Computed values

formula; symmetry; system; functional; remark; result; measured
AgNi2VS4; P-42m; +2% biaxial strain in the (001) plane; DFT-PBEsol; -; "spin polarisation near the Fermi level -42.77 %; largest local magnetic moment (spin contribution) 0.487 μ_B; magnetocrystalline anisotropy energy (positive for an easy axis) 0.011 meV per atom; K_MCA (> 0 for an easy axis) 0.090 MJ/m³; orbital moment of the most magnetic element 0.055 μ_B; elastic strain energy 4.969 meV per atom"; -
Ti3Cu4SiGe; P-62m; -; DFT-r2SCAN; -; computed bandgap energy 0.00 eV; -
Ta5Mo; Cmmm; at 8 GPa; DFT-r2SCAN; -; mean atomic volume 17.0 A^3/atom; -
CdO; Fm-3m; +2% biaxial strain in the (001) plane; DFT-HSE06; -; mean atomic volume 13.3 A^3/atom; unstrained CdO (Fm-3m): volume = 12.94 Å³/atom (diffraction)
Rn; Fm-3m; -; rVV10; -; mean atomic volume 59.7 A^3/atom; -
BaSrTl2I6; R3; -; PET-MAD-S 1.6+D3(BJ) (machine-learned potential); without LO-TO splitting; ω_max(Γ) 122 1/cm; -
OF2; Fm-3m; -; DFT (LDA); -; "density of states within about 0.2 eV of the Fermi energy 1.933 states/eV per atom; Fermi velocity averaged over the Fermi surface 1.334 10⁵ m/s"; -
GaAlSe2; I4/mcm; +1.5% biaxial strain in the (001) plane; DFT-HSE06; -; out-of-plane strain normal to (001) -0.467 %; -
AgIn3Sb2Te2; P-4m2; -; vdW-DF-C09; -; bulk modulus 44 GPa; -
La2AgAuIn4; Amm2; -; WC; doubtful: it includes the strain energy of another functional's geometry; ΔE_f -0.52 eV atom⁻¹; -
Y2Cr2C3; C2/m; +2% biaxial strain in the (001) plane; DFT-r2SCAN; -; "density of states within about 0.2 eV of the Fermi energy 0.643 states/eV per atom; elastic strain energy 8.817 meV per atom; average in-plane stress (tensile positive) 5.078 GPa"; -
TiSe; Pnma; -1.2% biaxial strain in the (001) plane; DFT-PBEsol; -; "density of states within about 0.2 eV of the Fermi energy 0.534 states/eV per atom; elastic strain energy 2.957 meV per atom; average in-plane stress (tensile positive) -2.222 GPa"; -